Computed values

YMoN3 [C2/c]; r²SCAN; G-modulus: 43 GPa; Young's modulus E: 105 GPa
Mg(NO₃)₂ (magnesium dinitrate) [Pa3̄]; r²SCAN; G-modulus: 13 GPa; Young's modulus E: 36 GPa
PrPdAu [C2/m]; r²SCAN (remark: 4f moments left out); magnetic moment: 0.00 μ_B/atom
CuAu-ordered In₀.₅Ga₀.₅P; DD-r²SCANH with spin-orbit coupling; calculated electronic band gap: 1.89 eV; vs measured: In0.5Ga0.5P (alloy, F-43m): band gap 1.98 eV
BaRu₂P₂(001) surface [I4/mmm], sites: 1; RPA, on RPBE's structures; H₂O adsorption energy E_ads calculated within the random-phase approximation (RPA): -0.73 eV; NH₃ adsorption energy E_ads calculated within the random-phase approximation (RPA): -0.44 eV; RPA adsorption energy difference (H₂O minus NH₃): -0.29 eV
ordered Cd₀.₅Zn₀.₅Te₀.₂₅Se₀.₇₅ [C2]; r²SCAN; V/N: 27.0 Å³/atom
cobalt triantimonide skutterudite, nonmagnetic calculation; r²SCAN+rVV10; V/N: 22.9 Å³/atom; vs measured: CoSb3 (Im-3): volume 23.05 Å³/atom (diffraction)
CaMo₂O₄ [Fd3̄m]; the RPA on the spins' coupling (on r²SCAN+U's orbitals); E_AFM − EFM (RPA): -139 meV per magnetic atom
Cu2SiTe3 [Cc]; r²SCANh; magnetic moment: 0.00 μ_B/atom
ordered Sr₀.₅Ca₀.₅Al₂(100) surface [F4̄3m]; r²SCAN; surface energy σ: 0.93 J m-2
Dy3Sc2Se7 [C2/m]; r²SCAN; ΔEf: -2.09 eV/atom
TiNi3-type ThPd₃; r²SCAN; magnetic moment: 0.00 μ_B/atom
Cu₂V₆O₁₅ [P1̄]; r²SCAN (remark: the magnetic order is undecided); magnetic moment: 0.03 μ_B/atom
DyIr₆B₄ [Pmmm]; r²SCAN; G-modulus: 116 GPa; Young's modulus E: 299 GPa
Cs₁₆Ag₇Nd₈SnBr₄₈ [Fm3̄m]; PBEsol (remark: 4f moments left out); magnetic moment: 0.00 μ_B/atom
Sr(N3)2 [P21/m]; HSE06; calculated minimum vertical gap between the valence and conduction bands: 5.20 eV; calculated Eg (with SOC): 5.20 eV
SiN2 [Pa-3]; r²SCAN; B0: 351 GPa; vs measured: bulk modulus 354 GPa
CeHf₇O₁₆ [Fm3̄m]; r²SCAN0; ΔEf: -3.77 eV/atom
NaZn₂GaTe₄ [I4̄2m]; HSE06; V/N: 31.5 Å³/atom
Cu₂AlBSe₄ [I4̄]; r²SCAN, averaged at 300 K, over all directions; direction-averaged hole mass: 0.88 m_e
HfCu2Si2 [I4/mmm]; r²SCAN; magnetic moment: 0.00 μ_B/atom
LiPdSb [P63/mmc], (11-24) surface; r²SCAN; surface energy σ: 0.62 J m-2
spinel CdRh₂O₄, Heᵢ; r²SCAN; binding energy of a single interstitial He atom: -1.06 eV; V(host + one He atom) − V(host): 2.3 Å^3
KHoTe₄ [P4/nbm]; r²SCAN+rVV10 (remark: 4f moments left out); magnetic moment: 0.00 μ_B/atom
TaW(010) surface [Cmmm]; r²SCAN; work function φ: 4.87 eV
Ag₂MgGeO₄ [Pc]; HSE06; calculated minimum vertical gap between the valence and conduction bands: 2.31 eV
La₃Ni₆Ga₂ [Im3̄m]; r²SCAN; ΔEf: -0.40 eV/atom
NiAl3 [Pnma]; r²SCAN; density ρ: 4.05 g cm⁻³; energy relative to competing phases: -12 meV per atom; E_coh per atom: 4.27 eV/atom; D(EF): 0.26 per eV per atom; vs measured: density 3.95 g/cm³ (ε)
AgMgGaTe₃ [I4̄2d]; derived from HSE06, and from the study of doping limits (r²SCAN, against HSE06's band edges); energy difference between the n-type and p-type doping limits: 0.78 eV
MnN (manganese mononitride) [P6₃/mmc]; r²SCAN; magnetic moment: 0.00 μ_B/atom
beta-iron disilicide; HSE06; calculated minimum vertical gap between the valence and conduction bands: 1.70 eV; vs measured: smallest direct gap 0.85 eV (β)
ZrCuSiAs-type LaZnAsO; r²SCAN+rVV10; B0: 79 GPa